Formation energy, by material and method

### monoclinic telluric acid (H6TeO6)
| source | value | notes |
|---|---|---|
| r²SCAN+rVV10 | -1.067 eV/atom | calculated |
| expt. | -1287 kJ/mol, or -1.026 eV/atom | formation enthalpy, monoclinic |
| expt. | -1298.7 kJ/mol, or -1.0354 eV/atom | formation enthalpy, 298 K |
| expt. | -1299 kJ/mol, or -1.036 eV/atom | formation enthalpy, 298 K |

### orthorhombic Cr7C3
| source | value | notes |
|---|---|---|
| DFT-LDA | -0.204 eV/atom | calculated |
| r2SCAN meta-GGA | 0.074 eV/atom | calculated |
| PBE0 | 0.299 eV/atom | calculated |
| expt. | -149.2 kJ/mol, or -0.1546 eV/atom | formation enthalpy, 298 K, adiabatic oxygen combustion calorimetry |

### MgO (Fm-3m)
| source | value | notes |
|---|---|---|
| r2SCAN meta-GGA | -2.973 eV/atom | calculated |
| DFT (PBE) | -2.693 eV/atom | calculated |
| HSE06 hybrid DFT | -2.799 eV/atom | calculated |
| expt. | -601.6 kJ/mol, or -3.118 eV/atom | formation enthalpy |

### scheelite-type CaMoO4
| source | value | notes |
|---|---|---|
| DFT (PBE) | -2.552 eV/atom | calculated |
| HSE06 hybrid DFT | -2.548 eV/atom | calculated |
| r2SCAN meta-GGA | -2.755 eV/atom | calculated |
| expt. | -1546 kJ/mol, or -2.671 eV/atom | formation enthalpy, 298 K, Kubaschewski's thermochemical tables |

### Cd(OH)Cl (P63mc)
| source | value | notes |
|---|---|---|
| r²SCAN+rVV10 | -1.329 eV/atom | calculated |
| r2SCAN meta-GGA | -1.286 eV/atom | calculated |
| DFT (PBE) | -1.102 eV/atom | calculated |
| expt. | -498 kJ/mol, or -1.29 eV/atom | formation enthalpy, powder, 298 K, observed value from the National Bureau of Standards thermochemical tables |

### Mg2FeH6 (Fm-3m)
| source | value | notes |
|---|---|---|
| DFT (PBEsol) | -0.382 eV/atom | calculated |
| r2SCAN meta-GGA | -0.32 eV/atom | calculated |
| DFT-LDA | -0.499 eV/atom | calculated |
| expt. | -232.2 kJ/mol, or -0.2674 eV/atom | formation enthalpy |

### spinel CoFe2O4
| source | value | notes |
|---|---|---|
| r2SCAN meta-GGA | -1.517 eV/atom | calculated |
| DFT (PBE) | -1.107 eV/atom | calculated |
| HSE06 hybrid DFT | -1.706 eV/atom | calculated |
| expt. | -1088.7 kJ/mol, or -1.6119 eV/atom | formation enthalpy, cubic, 298 K |
| expt. | -1087.4 kJ/mol, or -1.61 eV/atom | formation enthalpy, 298 K |
| expt. | -1089 kJ/mol, or -1.612 eV/atom | formation enthalpy, 298 K, Kubaschewski's thermochemical tables |

### KF·4H2O (P21/c)
| source | value | notes |
|---|---|---|
| r²SCAN+rVV10 | -1.344 eV/atom | calculated |
| expt. | -418 kcal/mol for KF(H2O)4, or -1.295 eV/atom | formation enthalpy, 298 K |

### MgZn2-type YRe2
| source | value | notes |
|---|---|---|
| r²SCAN+rVV10 | -0.212 eV/atom | calculated |
| r2SCAN meta-GGA | -0.228 eV/atom | calculated |
| DFT (PBE) | -0.216 eV/atom | calculated |
| expt. | -32.45 kcal/mol, or -0.4691 eV/atom | formation enthalpy, 298 K |

### K5As4 (C2/m)
| source | value | notes |
|---|---|---|
| r2SCAN meta-GGA | -0.585 eV/atom | calculated |
| DFT (PBEsol) | -0.428 eV/atom | calculated |
| r²SCAN+rVV10 | -0.586 eV/atom | calculated |
| expt. | -452.7 kJ/mol, or -0.5213 eV/atom | formation enthalpy, 298 K |

### CaMoO3 (Pnma)
| source | value | notes |
|---|---|---|
| r2SCAN meta-GGA | -2.614 eV/atom | calculated |
| DFT (PBEsol) | -2.457 eV/atom | calculated |
| DFT (PBE) | -2.355 eV/atom | calculated |
| expt. | -1238 kJ/mol, or -2.566 eV/atom | formation enthalpy |
| expt. | -299.4 kcal/mol, or -2.597 eV/atom | formation enthalpy, 298 K |
| expt. | -296 kcal/mol, or -2.57 eV/atom | formation enthalpy, 298 K |

### orthorhombic InS (Pnnm)
| source | value | notes |
|---|---|---|
| r2SCAN meta-GGA | -0.704 eV/atom | calculated |
| DFT (PBEsol) | -0.534 eV/atom | calculated |
| PET-MAD-S 1.6 (machine-learned potential) | -0.719 eV/atom | calculated |
| expt. | -138.1 kJ/mol, or -0.7157 eV/atom | formation enthalpy, 298.15 K |
| expt. | -33 kcal/mol, or -0.716 eV/atom | formation enthalpy, 298 K |
| expt. | -140.6 kJ/mol, or -0.7286 eV/atom | formation enthalpy, 298 K |
| expt. | -32 kcal/mol, or -0.694 eV/atom | formation enthalpy, 298 K |

### phenakite-type Li2BeF4
| source | value | notes |
|---|---|---|
| DFT (PBE) | -3.118 eV/atom | calculated |
| r2SCAN meta-GGA | -3.331 eV/atom | calculated |
| DFT-LDA | -3.31 eV/atom | calculated |
| expt. | -2274 kJ/mol, or -3.367 eV/atom | formation enthalpy, 298 K |
| expt. | -544.18 kcal/mol, or -3.3711 eV/atom | formation enthalpy, 298 K |
| expt. | -544.25 kcal/mol, or -3.3716 eV/atom | formation enthalpy, 298 K |

### Pu3Ga (Pm-3m)
| source | value | notes |
|---|---|---|
| r2SCAN meta-GGA | -0.416 eV/atom | calculated |
| expt. | -158.2 kJ/mol, or -0.4098 eV/atom | formation enthalpy, solution calorimetry |

### NiAs-type CoSb
| source | value | notes |
|---|---|---|
| DFT (PBEsol) | -0.219 eV/atom | calculated |
| r2SCAN meta-GGA | -0.027 eV/atom | calculated |
| DFT-LDA | -0.273 eV/atom | calculated |
| expt. | -41.8 kJ/mol, or -0.217 eV/atom | formation enthalpy, hexagonal, 298 K |
| expt. | -42 kJ/mol, or -0.22 eV/atom | formation enthalpy |
| expt. | -39.2 kJ/mol, or -0.203 eV per atom | formation enthalpy, at 298 K, by direct synthesis calorimetry |
| expt. | -39.19 kJ/mol, or -0.2031 eV/atom | formation enthalpy, powder, 298 K, high-temperature direct synthesis calorimetry |

### Ti3Cu4 (I4/mmm)
| source | value | notes |
|---|---|---|
| r2SCAN meta-GGA | -0.14 eV/atom | calculated |
| DFT (PBE) | -0.139 eV/atom | calculated |
| HSE06 hybrid DFT | -0.116 eV/atom | calculated |
| expt. | -68 kJ/mol, or -0.1 eV/atom | formation enthalpy, calorimetry |